Benchmark for K3NaW2O8 (C2/c)

Volume: calculated: HSE06 17.79 Å³/atom; r2SCAN 17.04 Å³/atom; r²SCAN+rVV10 16.52 Å³/atom | expt.: 17.39 Å³/atom (293 K, diffraction)